crystal  space group  system  measured  theory  remark  result
ZrV2Ru3  P4/mmm, tetragonal  -  -  GGA-PBEsol  -  volume 14.4 Å³/atom
SrAsH  P21/m, monoclinic  -  -  PBE0  -  computed widest gap near the Fermi level 1.890 eV; computed gap between filled and empty levels 1.890 eV
(11-20)-oriented ScSb surface  P63/mmc, hexagonal  10.2 Å film  -  r²SCAN  doubtful  density of states within about 0.2 eV of the Fermi level 0.238 states/eV per atom
β-AgAlO2  -  germanium incorporated on the aluminum sublattice (Ge_Al), 1 in 8  undoped AgAlO2 (orthorhombic β, Pna21): band gap = 2.95 eV  r²SCAN  -  computed widest gap near the Fermi level 1.101 eV; computed gap between filled and empty levels 0.000 eV
Sc3Ir2Cu  Cmmm  (100) surface, 9.1 Å film  -  DFT-LDA  -  work function 3.50 eV
NiAl2O4  I41/amd  As substituting for Al, 1 in 8  -  r²SCAN  doubtful: it includes the strain energy of another functional's geometry  substitution energy 6.22 eV
LaY2In  I-4m2  -  -  MACE-MPA-0 (machine-learned potential)  -  energy of formation -0.26 eV/atom
Ga6AlAs4Sb3  Cm, monoclinic  -  -  r²SCAN+D3(BJ)  -  computed gap between filled and empty levels 0.000 eV
Ag4CdHgSi2Se2Te6  Cm, monoclinic  -  -  MACE-MPA-0+D3(BJ) (machine-learned potential)  -  energy of formation -0.12 eV/atom
(010)-oriented Sr2IrAuIn4 surface  Amm2, orthorhombic  11.2 Å film  -  DFT-LDA  -  work function 3.31 eV
(100)-oriented β-WB surface  Cmcm, orthorhombic  4.7 Å film  bulk WB (Cmcm): band gap = 0 eV (a metal, no gap)  GGA-PBEsol  -  computed band gap 0.00 eV
SrAcO2I  I4mm, tetragonal  tellurium incorporated on the iodine sublattice (Te_I), 1 in 5  -  GGA-PBEsol  -  substitution energy 2.39 eV
Ni8PtSi3  P1  far pair  -  GAM  -  density of states within about 0.4 eV of the Fermi level 0.708 states/eV per atom
Ra2ScSbO6  Fm-3m  -  -  r²SCAN+D3(BJ)  -  mean electronic relative permittivity 4.303; long-wavelength refractive index (mean over directions) 2.074; birefringence (extraordinary less ordinary index) 0.000
Ga3AlNP3  Pmm2  -  -  DD-RSH-CAM  -  computed widest gap near the Fermi level 1.572 eV; computed gap between filled and empty levels 1.572 eV
SrSnO3  Imma, orthorhombic  iron incorporated on the tin sublattice (Fe_Sn), 1 in 6  undoped SrSnO3 (perovskite, Pnma): optical gap = 4.06 eV  DD-RSH-CAM  doubtful: the run may have ended in a false, metastable or unconverged electronic or spin state  computed widest gap near the Fermi level 3.224 eV; computed gap between filled and empty levels 0.000 eV; largest spin moment on one atom 4.229 μB